DFT results

## PrPa2O6 [Immm]
r2SCAN results
V/N: 13.8 Å³ per atom

## magnesium boronitride (Mg3BN3) [P4/mmm]
the study of doping limits (r2SCAN, against HSE06's band edges) results
n-type doping limit (E_CBM − E_F): -0.68 eV
E_pin(p-type) − E_VBM: 0.09 eV
larger of the n-type and p-type doping limits: 0.09 eV

## Bi2(SeO3)2(SeO4) [C2/c], ion: Li, by: interstitial, directions: 1
r2SCAN (on a learned potential's structures, which DFT didn't relax again where its forces were small, with any size correction from that potential's own relaxations) results
migration energy E_m of Li_i along the easiest route: 0.519 eV

## LaCoB [P4/nmm]
r2SCAN+rVV10 results
formation energy per atom: -0.37 eV per atom

## As2Te2Se [R-3m]
HSE06 results
calculated smallest direct band-gap energy E_g,dir: 0.94 eV
calculated E_gap with SO coupling: 0.65 eV
expt.: As2Te2Se (amorphous): optical gap 0.83 eV (298 K, photon energy where absorption coefficient is about 8 cm-1, optical transmission)

## Mg8Hg8Zn16OS31 [Cm]
r2SCANh results
calculated band gap: 2.49 eV

## HoTaO4 [P2/c], (11-1) surface
r2SCAN results
γ_surf: 1.01 J m⁻²

## La2Al2Sn [P4/mbm], (201) surface
RPBE results
E_ads(N) from RPBE: -1.59 eV

## ZrReSi [Pnma]
r2SCAN results
total magnetic moment per atom: 0.00 μB per atom

## Ca3Pd2Sn2 [Pbcm]
r2SCANh results
calculated band gap: 0.00 eV

## bcc columbium
r2SCAN+rVV10 results
area-averaged γ of the equilibrium crystal shape (ECS): 2.597 J m⁻²
surface area fraction of the dominant form on the equilibrium crystal shape: 51 %
particle flatness (Wulff model): 1
elongation ratio of the Wulff shape: 1
sphericity (Wulff construction): 0.97
5 nm particle formation energy: 0.359 eV per atom
expt.: mean surface energy 2.1 J/m² (high temperature, near melting point)

## Zr2Sb2H [C2/m], (20-1) surface
r2SCAN+rVV10 results
electron work function: 4.25 eV

## Ta2Cr3Si [P6_3/mmc]
PBEsol results
total magnetic moment per atom: 0.00 μB per atom

## Zn3V2O8 [Cmce]
derived from HSE06, and from the study of self-trapping (r2SCAN, with the carrier's self-interaction removed), with any spin-orbit correction results
calculated self-trapped electron level above the VBM (any SOC correction included in the gap): 3.00 eV

## NiMo17N36 [R3m]
r2SCANh results
remark: the magnetic order is undecided
total magnetic moment per atom: 0.07 μB per atom

## AgC3ON3 [Pbca], (001) surface
r2SCAN results
γ_surf: 0.17 J m⁻²

## MgAl2GeN4 [I-42m], S_{i}
the study of a defect (r2SCAN, against HSE06's band edges) results
mid-gap defect formation energy in the most favourable chemical-potential limit: 8.11 eV
ΔE_f of the interstitial (E_F at mid-gap, μ of the pure element): 5.63 eV

## ordered Cd0.8Zn0.2S [R3m], K_{Cd}
the study of a defect (r2SCAN, along one configuration coordinate) results
full width at half-maximum (FWHM) of the defect-related PL band at 300 K: 0.33 eV
Huang-Rhys factor of the defect: 15.2

## Cu2MgSiTe3Se [Cm]
r2SCAN+rVV10 results
V/N: 25.9 Å³ per atom

## weberite-type Ba2U2O7
HSE06 results
remark: the magnetic order is undecided
highest magnetic moment on any atom: 0.88 μB
magnetization: 0.00 T
E(lowest non-FM order) − E(FM): -2 meV per magnetic atom

## Ti3Cu4 [I4/mmm], (112) surface
r2SCAN results
γ_surf: 2.05 J m⁻²

## CoNiSi3 [P6_3mc]
r2SCAN results
compression modulus: 178 GPa

## Pd4Zn [R-3m]
r2SCAN results
remark: the magnetic order is undecided
total magnetic moment per atom: 0.00 μB per atom

## Cs2Ag2ZrTe4 [C222]
HSE06+D3 results
V/N: 34.3 Å³ per atom
expt.: volume 35.74 Å³/atom (diffraction)

## BiPtTe [P2_13]
r2SCAN results
density: 11.62 g/cm3
energy above the convex hull of competing phases: -7 meV atom⁻¹
atomisation energy per atom: 3.78 eV per atom
density of states at the Fermi level: 0.47 per eV per atom
expt.: BiPtTe (maslovite, Pa-3): density 11.81 g/cm³

## Pr2Ir3Al [R-3m], (01-15) surface
r2SCAN results
electron work function: 3.25 eV

## Sr2Ni9Ga [Cmmm], (100) surface
r2SCAN results
γ_surf: 1.48 J m⁻²

## AgGa5Se8 [P-42m]
HSE06 results
calculated smallest direct band-gap energy E_g,dir: 1.69 eV
calculated E_gap with SO coupling: 1.47 eV

## CaYO2(O2) [Cm]
r2SCAN results
total magnetic moment per atom: 0.00 μB per atom

## CaNi4B [P6/mmm], (11-21) surface, spin-unpolarized
PBEsol results
γ_surf: 2.10 J m⁻²

## PtAl7W12O48 [P1]
r2SCAN results
V/N: 15.5 Å³ per atom

## TiMnGe2 [Pbam]
r2SCAN results
rigidity modulus: 80 GPa
Young's modulus (Y): 194 GPa